SevenNet-l3i5+D3(BJ) (machine-learned potential) run on Sr2ZrTiO6 in Amm2, at 2 GPa finished: average volume per atom = 13 Å³/atom
PET-MAD-S 1.6 (machine-learned potential) run on Ti2IrPtSi4 in Pm, +0.5% uniaxial strain along [010] finished: average volume per atom = 15 Å³/atom
DFT (LDA) run on halite (sodium chloride) finished: average volume per atom = 21 Å³/atom; vs experimental value: volume 22.19 Å³/atom (diffraction)
PET-OMat-S (machine-learned potential) run on trigonal InSc4BN6 in P3m1, No. 156 finished: average volume per atom = 14 Å³/atom
PET-OMAD-S (machine-learned potential) run on hexagonal AlNb3C2 in P6_3/mmc, No. 194 finished: average volume per atom = 13 Å³/atom
MACE-MPA-0 (machine-learned potential) run on orthorhombic NbLiSO in Pmm2, No. 25, under uniaxial strain of -0.8% in the [100] direction finished: average volume per atom = 16 Å³/atom
PET-OMat-S (machine-learned potential) run on rhombohedral Ga3In4PAs6 in R3m, No. 160, under uniaxial strain of -1% in the [0001] direction finished: average volume per atom = 27 Å³/atom
MACE-MPA-0 (machine-learned potential) run on orthorhombic FeNi in Pmmm, No. 47 finished: average volume per atom = 11 Å³/atom; vs experimental value: FeNi (P4/mmm): volume 11.49 Å³/atom (diffraction)
PET-OMat-S (machine-learned potential) run on niobium gallium carbide MAX phase in P6_3/mmc, No. 194 finished: average volume per atom = 15 Å³/atom
DFT (PBE) run on orthorhombic Ni3Lu2Si5 in Ibam, No. 72, under uniaxial strain of +2% in the [010] direction finished: average volume per atom = 15 Å³/atom
DFT (PBEsol) run on scheelite zirconium germanate finished: average volume per atom = 10 Å³/atom; vs experimental value: volume 10.41 Å³/atom (diffraction)
DFT (PBE) run on rhombohedral potassium niobate in R-3, No. 148 finished: average volume per atom = 16 Å³/atom; vs experimental value: KNbO3 (P4mm): volume 12.98 Å³/atom (diffraction)
DFT (PBEsol) run on HfTaZr2Si4 in Pmmm finished: average volume per atom = 17 Å³/atom
PW91 run on PbZnS2 in R-3m finished: average volume per atom = 21 Å³/atom
PET-OMAD-S (machine-learned potential) run on orthorhombic SnSi3O8 in Cmmm, No. 65 finished: average volume per atom = 9 Å³/atom
DFT (PBEsol) run on orthorhombic V2TiNbSi4 in Pmmm, No. 47, -1% isotropic strain within the (010) plane finished: average volume per atom = 14 Å³/atom